Calculated properties

CuAlSi$_2$O$_6$ (space group C2/c), Hg$_\text{Al}$, 1 out of 4
functional: AM05
remark: doubtful: the moment doesn't fit the electron count, so bands are partly filled on this k-mesh
total magnetic moment per cell: 0.794 μ_B
maximum site-projected spin moment: 0.314 μ_B

stishovite (silicon dioxide) (space group P4$_2$/mnm), (1 1 0) facet, 11.9 Å thick
functional: r2SCAN meta-GGA
valence band maximum below the vacuum level: 8.34 eV
experiment: SiO2 (amorphous): ionisation energy 9.4 eV

ZrTaC$_2$ (space group P4/mmm)
functional: r2SCAN+D3(BJ)-ATM
cell volume per atom: 11.9 Å^3/atom

4H-silicon carbide (space group P6$_3$mc)
functional: r2SCAN meta-GGA
calculated energy band gap: 2.61 eV
experiment: band gap 3.2 eV (4H, scanning tunnelling spectroscopy)

TiMoSi$_2$ (space group P$\bar{6}$m2), (0 1 0) facet, 8.8 Å thick
functional: DFT (PBEsol)
avg. NN distance r$_{NN}$: 2.504 Å
slab thickness d between the centres of the outermost atoms: 7.274 Å
shortest interatomic distance: 2.459 Å

Hf$_5$Zr (space group P$\bar{6}$m2), (11$\bar{2}$0) facet, 6.3 Å thick
functional: DFT (PBEsol)
avg. NN distance r$_{NN}$: 2.981 Å
slab thickness d between the centres of the outermost atoms: 4.480 Å
shortest interatomic distance: 2.974 Å

FePtNi$_6$ (space group Fm$\bar{3}$m), neutral V$_\text{Pt}$, 32-atom supercell, referenced to the pure elements
functional: r2SCAN meta-GGA
formation enthalpy: 2.54 eV

HfZrNi$_2$Sn$_2$ (space group R3m)
functional: PET-OMat-S+D3(BJ) (machine-learned potential)
polycrystalline shear modulus in the Voigt-Reuss-Hill approximation: 79.48 GPa
E$_{VRH}$: 199.5 GPa
elastic constant C$_{11}$: 237.8 GPa
elastic constant C$_{12}$: 80.34 GPa
elastic constant C$_{13}$: 89.19 GPa
elastic constant C$_{33}$: 228.5 GPa

SnSSe (space group C2/m), 2D form, 3 ML
functional: LAK
calculated direct gap E$_g$,dir: 1.426 eV

La$_4$BiSb$_3$ (space group Pm$\bar{3}$m), neutral Bi$_\text{Sb}$, 32-atom supercell, referenced to the pure elements
functional: rSCAN
remark: doubtful: it includes the strain energy of another functional's geometry
formation enthalpy: 0.46 eV

InAl2AsSb2 (space group P3m1), (11-20) surface, 6.6 Å film
functional: WC
conduction band minimum below the vacuum level: 4.74 eV

Co$_2$HfSi$_2$ (space group I4/mmm), neutral V$_\text{Hf}$, 25-atom supercell, referenced to the pure elements
functional: DFT-LDA
remark: doubtful: it includes the strain energy of another functional's geometry
formation enthalpy: 4.40 eV

ScIn$_4$GaN$_6$ (space group C2/m), neutral N$_\text{i}$, supercell size: 24 atoms
functional: DFT (PBEsol)
remark: doubtful
total magnetic moment per cell: 0.498 μ_B
maximum site-projected spin moment: 0.110 μ_B

Pb$_3$Si$_2$C (space group I$\bar{4}$m2), neutral V$_\text{Si}$, supercell size: 30 atoms
functional: r2SCAN meta-GGA
N(E) within ~0.4 eV of E$_F$: 0.248 states/eV per atom

Ag$_2$GaSn (space group P$\bar{6}$m2), (11$\bar{2}$0) facet, 4.8 Å thick
functional: r2SCAN meta-GGA
E$_{vac}$ − E$_F$: 4.44 eV

CsRbSb2O6 (space group Fm-3m), Tl substituting for Rb, 1 in 4
functional: r2SCAN+rVV10
remark: doubtful: it includes the strain energy of another functional's geometry
energy of substitution: 1.83 eV

α-zirconium (space group P6$_3$/mmc)
functional: r2SCAN meta-GGA
lattice parameter a: 3.241 Å
lattice parameter c: 5.166 Å
calculated density: 6.445 g cm⁻³
avg. NN distance r$_{NN}$: 3.190 Å
shortest interatomic distance: 3.190 Å
experiment: a = 3.232, c = 5.147 Å (alpha, close-packed hexagonal), density 6.52 g/cm³ (α, hcp, 293 K)

orthorhombic barium bromide, (0 0 1) facet, 19.7 Å thick
functional: r2SCAN meta-GGA
surface energy σ: 0.25 J m-2

wurtzite AlP (space group P63mc), (11-20) surface, 3.9 Å film
functional: DFT-LDA
valence band maximum below the vacuum level: 5.91 eV

AlCu (space group P2$_1$/m), (0 1 0) facet, 6.8 Å thick
functional: DFT (PBEsol)
surface energy σ: 1.53 J m-2

TiSn$_2$O$_6$ (space group C222)
functional: DFT (PBEsol)
mean interatomic distance between tin and its 4 nearest neighbouring atoms: 1.938 Å

WMoSi4 (space group Cmmm), (100) surface, 6.7 Å film
functional: DFT (PBEsol)
remark: doubtful: it includes the strain energy of another functional's geometry
surface energy σ: 2.48 J m-2

L12 ZrIr$_3$, (1 1 1) facet, 4.6 Å thick
functional: r2SCAN meta-GGA
remark: doubtful: it includes the strain energy of another functional's geometry
surface energy σ: 2.42 J m-2

NbMoCr$_2$N$_2$ (space group P4mm)
functional: DFT (PBE)
enthalpy of formation: -0.52 eV per atom